Computed values

Within PBE+D3(BJ), SiGeO$_4$ [F$\bar{4}$3m] (remark: doubtful) is found to have a hole mass (harmonic mean over directions) of 1.731 m_e.
Within r2SCAN meta-GGA, InAl3As2P2 [Pmm2] (2 + 2 superlattice) is found to have a hole mass (harmonic mean over directions) of 0.284 m_e.
Within GGA-PBE, paraelectric LiNbO3 [R-3c] is found to have a hole mass (harmonic mean over directions) of 1.830 m_e.
zinc-blende AlP [F-43m] was studied in GGA-PBE, where its hole mass (harmonic mean over directions) equals 0.354 m_e.
Al$_2$SbAs [Pmm2] (3 + 3 superlattice) was studied in GGA-PBE, where its hole mass (harmonic mean over directions) equals 0.290 m_e, its shear modulus (Hill average) equals 33.45 GPa, its Young's modulus (Hill average) equals 83.88 GPa, its Poisson's ratio (Hill average) equals 0.254, its Vickers hardness (empirical estimate) equals 5.051 GPa and its longitudinal speed of sound in a polycrystal equals 5.104 km/s.
MgSn2Br6 [P-31m] was studied in DFT-LDA, where its hole mass (harmonic mean over directions) equals 0.453 m_e.
Zn2SeTe [P3m1] was studied in r2SCAN meta-GGA, where its hole mass (harmonic mean over directions) equals 0.280 m_e.
SnMgSiGeN$_4$ [Pm] (2 + 2 superlattice) was studied in r2SCAN meta-GGA (remark: doubtful), where its hole mass (harmonic mean over directions) equals 1.000 m_e.
Ca2TeSe [P4/mmm] (1 + 1 superlattice) was studied in GGA-PBEsol, where its hole mass (harmonic mean over directions) equals 0.328 m_e.
Within GGA-PBE, AlGaP$_2$ [P$\bar{4}$m2] (3 + 3 superlattice) is found to have a hole mass (harmonic mean over directions) of 0.281 m_e.
Within GGA-PBEsol, Ba$_2$ZrTiO$_6$ [P4/mmm] (1 + 1 superlattice) (remark: doubtful) is found to have a hole mass (harmonic mean over directions) of 1.270 m_e.
MgZnSi$_2$O$_6$ [P2/m] (2 + 2 superlattice) was studied in GGA-PBE (remark: doubtful), where its hole mass (harmonic mean over directions) equals 1.819 m_e.
Within GGA-PBEsol, MgCdZn$_2$O$_4$ [Pm] (1 + 1 superlattice) is found to have a hole mass (harmonic mean over directions) of 0.492 m_e.
In$_2$AlGaP$_2$As$_2$ [Pm] (3 + 3 superlattice) was studied in GGA-PBE, where its hole mass (harmonic mean over directions) equals 0.095 m_e.
Within rev-vdW-DF2, SnPtSe$_2$S$_2$ [P2/m] (4 + 4 superlattice) is found to have a hole mass (harmonic mean over directions) of 0.487 m_e.
KCuCdS$_2$ [I$\bar{4}$m2] was studied in GGA-PBEsol (remark: doubtful), where its hole mass (harmonic mean over directions) equals 1.684 m_e.
Within GGA-PBEsol, AlBN$_2$ [P3m1] is found to have a hole mass (harmonic mean over directions) of 0.834 m_e.
Within PBE+D3(BJ), HfZrCl$_8$ [P2] (1 + 1 superlattice) (remark: doubtful) is found to have a hole mass (harmonic mean over directions) of 2.038 m_e.
ZnCdHg$_2$S$_4$ [Pm] (3 + 3 superlattice) was studied in PW91, where its hole mass (harmonic mean over directions) equals 0.183 m_e.
Within GGA-PBEsol, ScInN2 [P3m1] (3 + 3 superlattice) is found to have a hole mass (harmonic mean over directions) of 0.535 m_e.
InAlO3 [Cm] was studied in r2SCAN meta-GGA, where its hole mass (harmonic mean over directions) equals 2.901 m_e.
When CaMg2Bi2 (P-3m1) is measured, the hole mass is 0.46 m_e (single crystal, density-of-states mass from room-temperature Seebeck and Hall data). Within GGA-PBE, CaMg2Bi2 [P-3m1] is found to have a hole mass (harmonic mean over directions) of 0.093 m_e.
Within GGA-PBE, Sc$_2$GaN$_3$ [Immm] is found to have a hole mass (harmonic mean over directions) of 0.439 m_e.
SiSe2 [Ibam] was studied in r2SCAN meta-GGA, where its hole mass (harmonic mean over directions) equals 1.175 m_e.
Zn$_2$SSe [P$\bar{4}$m2] was studied in GGA-PBEsol, where its hole mass (harmonic mean over directions) equals 0.282 m_e.
Within GGA-PBEsol, La$_2$Te$_2$BrCl [P2$_1$/c] (2 + 2 superlattice) is found to have a hole mass (harmonic mean over directions) of 0.553 m_e.
MgZnTe$_2$ [P$\bar{4}$m2] was studied in mBJ, where its hole mass (harmonic mean over directions) equals 0.421 m_e.
Ga3SbPAs [Pmm2] (1 + 1 superlattice) was studied in PBEsol+D3(BJ), where its hole mass (harmonic mean over directions) equals 0.088 m_e.
Rb2Li2SeS [P21/m] (4 + 4 superlattice) was studied in GGA-PBEsol, where its hole mass (harmonic mean over directions) equals 1.080 m_e.
Ge$_2$N$_2$O [Cmc2$_1$] was studied in DFT-LDA, where its hole mass (harmonic mean over directions) equals 1.627 m_e.
NaAgTe [P4/nmm] was studied in DFT-LDA (remark: doubtful: the gap is so narrow that the bands may be inverted), where its hole mass (harmonic mean over directions) equals 0.120 m_e.
MoWSSe$_3$ [P3m1] (1 + 1 superlattice) was studied in PBE+D3(BJ), where its hole mass (harmonic mean over directions) equals 0.834 m_e.